DFT results

Ba4O3 (P-43m) by r2SCAN → mean atomic volume 31.8 Å³/atom
SrCaGe (P4/nmm) by PBEsol → mean atomic volume 30.6 Å³/atom; vs experiment: SrCaGe (Pnma): volume = 30.77 Å³/atom (diffraction)
Al2Ga2N2PSb (Amm2) by r2SCAN → mean atomic volume 16.6 Å³/atom
MgNi2In (P63/mmc) by r²SCAN+rVV10 → mean atomic volume 14.8 Å³/atom
Sr2SnI6 (C2/m) by r²SCAN+D3(BJ) → mean atomic volume 44.5 Å³/atom
Zn3CdO8 (R-3) by PBEsol → mean atomic volume 10.3 Å³/atom
Cd2Hg2SeTeS2 (Cm) by r2SCAN → mean atomic volume 28.9 Å³/atom
LiMgCu12Al2 (Imm2) by PBEsol → mean atomic volume 12.1 Å³/atom
zirconium disilicide (P2_1/m) by mBEEF → mean atomic volume 16.5 Å³/atom; vs experiment: ZrSi2 (Cmcm): volume = 16.79 Å³/atom (diffraction)
TiNiGe2 (P4/nmm) by MACE-MPA-0 (machine-learned potential) → mean atomic volume 14.9 Å³/atom
CsCl-type TmCd by PET-OMat-S (machine-learned potential) → mean atomic volume 25.3 Å³/atom; vs experiment: volume = 24.21 Å³/atom (diffraction)
CaMgP2Te3Se3 (P1) by MACE-MPA-0+D3(BJ) (machine-learned potential) → mean atomic volume 27.5 Å³/atom
Rb3KGa4H4 (Pm) by PBEsol → mean atomic volume 22.9 Å³/atom
lutetium orthoaluminate (Pm-3m) by PBEsol → mean atomic volume 9.8 Å³/atom
Fe8Sn (I4/mmm) by r2SCAN (remark: doubtful: it relaxed to a cell whose proportions differ from the given one's by over 8%) → mean atomic volume 12.9 Å³/atom
Pt2PTe3 (P-3m1) by MACE-MPA-0 (machine-learned potential) → mean atomic volume 25.4 Å³/atom
AlBi2Se4 (Pbam) by r2SCAN → mean atomic volume 26.6 Å³/atom
MgZrN2 (I4_1/amd) by r2SCAN → mean atomic volume 11.4 Å³/atom
Mg3VRh4 (R-3m) by PBEsol → mean atomic volume 14.2 Å³/atom
K2NbCl2Br4 (C2/m) by r2SCAN → mean atomic volume 30.3 Å³/atom
Ag4Al3 (Cm) by MACE-MPA-0 (machine-learned potential) → mean atomic volume 16.9 Å³/atom
HfZrNb2N4 (P3m1) by r2SCAN → mean atomic volume 11.2 Å³/atom
Sr2BiF2 (I4/mmm) by PET-MAD-S 1.6 (machine-learned potential) → mean atomic volume 23.6 Å³/atom
Ti5AuIn4 (P4/mmm) by r2SCAN → mean atomic volume 18.5 Å³/atom
MnFe2Ni3 (Amm2) by PET-OMat-S (machine-learned potential) → mean atomic volume 11.3 Å³/atom
Sc2GeSe (R-3m) by PBEsol → mean atomic volume 20.1 Å³/atom
Nb12Mo3W (I4/mmm) by r2SCAN → mean atomic volume 17.3 Å³/atom
MgSe2 (C2/m) by PBEsol → mean atomic volume 24.2 Å³/atom
Ca6AuSb2 (P-62m) by PBEsol → mean atomic volume 29.5 Å³/atom
Cu4Sn (P4/nbm) by PBEsol → mean atomic volume 14.4 Å³/atom
V2CrCo (P4/mmm) by BEEF-vdW → mean atomic volume 12.2 Å³/atom
Ni6CuAgAl4 (I4/mmm) by r2SCAN → mean atomic volume 11.9 Å³/atom